{"formula": "IrGe", "sg": "Pnma", "xc": "r2SCAN meta-GGA", "Debye temperature Θ_D from the average sound velocity [K]": 297.4, "experiment": "Debye temperature = 158 K (orthorhombic MnP-type, ceramic, calorimetric, low-temperature specific heat fit below 6 K)"}
{"formula": "CaSiH6", "sg": "R-3", "xc": "HSE06 hybrid DFT", "CBM effective mass [m_0]": 0.39}
{"formula": "GeSc4Se7", "sg": "P-3m1", "case": "+2.25% uniaxial strain along [11-20]", "xc": "r2SCAN+rVV10", "total energy per atom referenced to zero strain [meV/atom]": 3.301, "axial stress under uniaxial loading (tensile positive) [GPa]": 1.989}
{"formula": "Li5AsO5", "sg": "C2/m", "xc": "DFT (PBEsol)", "calculated VBM–CBM gap [eV]": 2.71}
{"formula": "V15Co", "sg": "Cmmm", "xc": "SevenNet-0 (machine-learned potential)", "remark": "doubtful: it relaxed to a cell whose proportions differ from the given one's by over 8%", "ΔH_f [eV per atom]": -0.04}
{"formula": "Ba3Mo2O9", "sg": "R-3m", "xc": "vdW-DF-cx", "CBM effective mass [m_0]": 1.00}
{"formula": "WIrCoCu", "sg": "F-43m", "case": "at 6 GPa", "xc": "DFT (PBEsol)", "electronic density of states near the Fermi level (within about 0.2 eV) [states/eV per atom]": 0.595, "⟨v_F⟩ [10⁵ m/s]": 2.678, "spin polarization near the Fermi level [%]": 48.84, "highest spin moment of any atom [μ_B]": 0.904}
{"formula": "CaYZn2Ga2", "sg": "P-3m1", "xc": "SevenNet-l3i5 (machine-learned potential)", "remark": "without LO-TO splitting", "highest optical phonon frequency at Γ [1/cm]": 195}